With DFT-r2SCAN, we obtain for half-Heusler yttrium platinum bismuth an a-axis lattice constant of 6.705 Å. Measurements on YPtBi (F-43m) find a = 6.65 Å (half-Heusler, powder X-ray diffraction).
With PBE+D3(BJ), we obtain for a two-dimensional (2D) nanosheet of trigonal Hf1 S1 Te1 (P3m1) (thickness 1 layer) (remark: doubtful) a workfunction of 4.73 eV.
With HSE06+D3(BJ), we obtain for Zn substituting for In (site 2 of 2) in In2BAlN4 (I-4) (1 in 10) (remark: doubtful) a net spin magnetisation per cell of 1 μB.
With PET-OMAD-S (machine-learned potential), we obtain for a (112̄0) slab of rhombohedral Cd1 Hg1 S5 Zn3 (R3m) (thickness t = 7.8 Å) a γ_surf of 0.33 J/m2.